DFT results

| Crystal | Symmetry | System | Theory | Remark | Result | observed |
|---|---|---|---|---|---|---|
| AgFeC2O6 | R-3 | - | PBE | not the ground state | length of lattice vector a 4.842 Å; unit-cell parameter c 16.67 Å | - |
| Nb3VC2 | P3m1 | N replacing C (next to 6 Nb), 25% N | PBE | - | length of lattice vector a 3.089 Å; unit-cell parameter c 9.662 Å; average distance from the dopant site to its 6 nearest neighbors 2.162 Å; volume change per atom -0.758 % | - |
| SnGeS4 | P-3m1 | Sb replacing S (next to 3 Ge), 1 in 16 | rev-vdW-DF2 | - | length of lattice vector a 3.575 Å; unit-cell parameter c 11.88 Å; average distance from the dopant site to its 3 nearest neighbors 2.812 Å; volume change per atom 2.636 % | - |
| zirconium dodecaboride | Fm-3m | - | PBEsol | - | length of lattice vector a 7.366 Å; density 3.672 g/cm3; average nearest-neighbour interatomic distance 1.758 Å; minimum nearest-neighbour distance 1.677 Å | a = 7.407 Å (cubic UB12 type, single crystal, X-ray diffraction), density 3.63 g/cm³ (cubic, from X-rays) |
| ZrMoN2 | P-6m2 | - | r²SCAN | - | length of lattice vector a 3.640 Å; unit-cell parameter c 4.466 Å | - |
| PtNiSi2 | - | (110)-oriented slab, about 9 Å thick | PBEsol | - | length of lattice vector a 4.619 Å; unit-cell parameter b 4.848 Å; average nearest-neighbour interatomic distance 2.343 Å; thickness between the outermost atoms 7.106 Å | - |
| GeSi6 | Cm | Sb replacing Ge (site 2 of 2), 1 in 6 | r²SCAN | - | length of lattice vector a 6.730 Å; unit-cell parameter b 3.877 Å; unit-cell parameter c 22.25 Å; average distance from the dopant site to its 4 nearest neighbors 2.568 Å; volume change per atom 0.935 % | - |
| TiMoAl6 | C2/m | - | PBE | - | length of lattice vector a 9.303 Å; unit-cell parameter b 3.798 Å; unit-cell parameter c 7.667 Å; density 4.110 g/cm3; average nearest-neighbour interatomic distance 2.695 Å; β (conventional cell) 114.2 degrees | - |
| Al4Te2SeS | Pm | - | PBE | - | length of lattice vector a 6.152 Å; unit-cell parameter b 3.971 Å; unit-cell parameter c 9.543 Å | - |
| Si3Ge2Sn | Imm2 | - | PBEsol | - | length of lattice vector a 4.014 Å; unit-cell parameter b 4.035 Å; unit-cell parameter c 17.13 Å | - |
| CoAl7 | P2/m | - | PBEsol | - | length of lattice vector a 4.719 Å; unit-cell parameter b 2.807 Å; unit-cell parameter c 8.954 Å; density 3.469 g/cm3; average nearest-neighbour interatomic distance 2.649 Å; β (conventional cell) 90.28 degrees | - |
| ε-tantalum(III) nitride | P-62m | O replacing N, 1 in 18 | PBEsol | - | length of lattice vector a 5.179 Å; unit-cell parameter c 2.904 Å; average distance from the dopant site to its 5 nearest neighbors 2.167 Å; volume change per atom 0.134 % | - |